Calculated properties

Y4Ge2N (001) surface [I4/mmm], 7.5 Å thick film by r2SCAN -> density of states N(E) averaged over approximately E_F ± 0.2 eV 0.713 states/eV per atom
Ag2AsS3 [Imm2], (010) surface, 17.1 Å film by LDA (remark: doubtful: it includes the strain energy of another functional's geometry) -> surface energy γ 0.32 J m-2
Al2NiRh [Fm-3m] by r2SCAN -> unit cell dimension a 5.864 angstrom, mass density 7.099 g cm⁻³, average nearest-neighbor distance 2.539 angstrom, shortest nearest-neighbor distance 2.539 angstrom
Ba3Mg2Cu2Sb4 [P-3m1], neutral Sb vacancy (4-fold site), 44-atom cell, from the pure elements by r2SCAN+D3(BJ) -> ΔE_f 3.73 eV
tau4-Al3FeSi2 [Pbcn], Mo substituting for Fe, substituted fraction x = 1/4 by PET-OMat-S (machine-learned potential) -> substitution energy E_sub 1.27 eV
ZnIrSr2 [R3m], neutral vacancy on the Ir sublattice, 28-site supercell by PBEsol -> density of states N(E) averaged over approximately E_F ± 0.4 eV 0.601 states/eV per atom
BaSrPdAl [R3m] by HSE06 -> theoretical energy band gap 0.00 eV
ZnRh5W4 [P4/mmm] by PET-MAD-S 1.6 (machine-learned potential) -> formation enthalpy -0.21 eV per atom
CuRhCa3 [Pmmn] by r2SCAN -> formation enthalpy -0.22 eV per atom
InAlPSb [R3m], (11-20) surface, 8.4 Å film by PBEsol -> electron affinity (EA) 4.09 eV
Sc3C2 [P-3m1], neutral vacancy on the Sc sublattice (3-fold site), 35-site supercell by r2SCAN+D3(BJ) -> density of states N(E) averaged over approximately E_F ± 0.4 eV 0.420 states/eV per atom
Na2KSb (110) surface [Fm-3m], 10.9 Å thick film by HSE06 -> theoretical smallest direct gap 0.994 eV [experiment: Na2KSb (cubic, AlCu2Mn type, Fm-3m): band gap 1.0 eV (p-type)]
BaSnO3 [C2/c] by MACE-MPA-0+D3(BJ) (machine-learned potential) -> V/N 17.0 Å³ per atom [experiment: BaSnO3 (Pm-3m): volume 13.87 Å³/atom (diffraction)]
Zr5BN4 [I4/m], Hf substituting for Zr (next to 1 B and 5 N), substituted fraction x = 1/15 by HSE06 -> substitution energy E_sub 0.06 eV
ordered In0.25Al0.75P0.5As0.5 (010) surface [Cm], 8.0 Å thick film by r2SCAN+D3(BJ) -> electron affinity (EA) 4.07 eV
Sc4AgAl3 [Pmmm], neutral Al-on-Sc antisite (next to 4 Ag and 4 Al), 32-atom cell by r2SCAN -> mean outward NN displacement Δr around the defect -0.164 angstrom, maximum host-atom displacement Δr_max 0.249 angstrom